Simulation summary

According to PBE, the (0001) facet of trigonal SnO₂ (tin oxide) (P3₂21) (6.3 Å film) has an electron affinity (EA) of 6.31 eV. Measurements on SnO2 (P42/mnm) find an electron affinity of 4.9 eV. According to PBE+rVV10L, a nanosheet of monoclinic ordered PdTe₀.₅Se₁.₅ (P2₁) (2 layers) (remark: doubtful) has an electron affinity (EA) of 4.25 eV. At the HSE06@PBE level, the monoclinic Hf₂S₃O (0 0 1) surface (P2₁) (6.6 Å film) shows an electron affinity (EA) of 3.82 eV. At the rVV10 level, a nanosheet of rhombohedral BN (4 layers) (remark: doubtful) shows an electron affinity (EA) of 1.88 eV. In the lab, BN (cubic, F-43m) shows an electron affinity of -0.3 eV. At the HSE06@PBE level, the (001) surface of galena (PbS) (Fm-3m) (14.8 Å film) shows an electron affinity (EA) of 3.39 eV. In the lab, PbS (Fm-3m) shows an electron affinity of 4.6 eV (300 K). According to WC, the (10-10) surface of wurtzite ZnS (P63mc) (16.7 Å film) has an electron affinity (EA) of 4.05 eV. In experiments on ZnS (cubic, F-43m), the electron affinity is 3.9 eV (298 K). At the RPBE level, the monoclinic ordered Ge₀.₅Si₀.₅O₂ (0 0 1) surface (P2/c) (7.0 Å film) shows an electron affinity (EA) of 4.31 eV. According to r²SCAN+D3(BJ), a nanosheet of monoclinic ordered PtS₀.₅Se₁.₅ (Cm) (2 layers) (remark: doubtful) has an electron affinity (EA) of 4.95 eV. At the PBEsol+D3(BJ) level, a nanosheet of orthorhombic Sb₂AsClBr₂ (Pmn2₁) (2 layers) (remark: doubtful: the cells may differ in a second way, such as a distortion that only some of them made, so their differences needn't come from the stated change) shows an electron affinity (EA) of 4.49 eV. At the r2SCAN level, a nanosheet of ordered ZrNCl₀.₅Br₀.₅ (remark: doubtful) shows an electron affinity (EA) of 4.88 eV. According to PBEsol, the alpha-Ga₂O₃ (0001) surface (R-3c) (9.0 Å film) has an electron affinity (EA) of 4.07 eV. Measurements on Ga2O3 (C2/m) find an electron affinity of 4 eV. At the PBE+D3 level, the 2H-GaSb (11-20) surface (10.7 Å film) shows an electron affinity (EA) of 3.71 eV. Experimentally, GaSb (zinc blende, F-43m) has an electron affinity of 4.06 eV. At the MS2 level, a (0001)-cut slab of MgO (magnesium oxide) (about 11 Å thick) shows an electron affinity (EA) of 2.06 eV. According to r2SCAN, the (001) surface of Li2TiF6 (P42/mnm) (18.1 Å film) has an electron affinity (EA) of 3.66 eV. At the HSE06@PBE level, the tetragonal ordered Mg₀.₅Cd₀.₅Te (1 1 0) surface (I-42d) (6.9 Å film) shows an electron affinity (EA) of 3.31 eV. At the PBEsol level, the rhombohedral ordered Sn₀.₅Ge₀.₅Se₀.₅Te₀.₅ (11-20) surface (R3m) (4.2 Å film) shows an electron affinity (EA) of 3.93 eV. At the HSE06@PBE level, the tetragonal NbNO (1 1 0) surface (I4₁md) (7.0 Å film) shows an electron affinity (EA) of 3.79 eV. According to LDA, the (101) surface of NiS (P42/mmc) (8.5 Å film) has an electron affinity (EA) of 5.21 eV. According to PBE0@PBE, a nanosheet of t-BaSnF₄ (1 layer) has an electron affinity (EA) of 0.88 eV. According to WC, the orthorhombic ordered NbAs₀.₅P₀.₅ (0 1 0) surface (Imm2) (3.4 Å film) has an electron affinity (EA) of 4.93 eV. According to PBEsol, the (11-20) facet of hexagonal KMgAs (potassium magnesium arsenide) (P6₃mc) (4.5 Å film) has an electron affinity (EA) of 1.97 eV. According to PBE+D3(BJ), the (001) surface of rock-salt CsCl (Fm-3m) (13.8 Å film) has an electron affinity (EA) of 0.96 eV. At the PBE level, the (100) surface of Cd4HgTe5 (Imm2) (4.7 Å film) shows an electron affinity (EA) of 3.59 eV. At the PBE level, the tetragonal SrTiO₃ (1 0 0) surface (11.0 Å film) shows an electron affinity (EA) of 3.67 eV. Measurements on SrTiO3 (perovskite, Pm-3m) find an electron affinity of 4.1 eV (single crystal).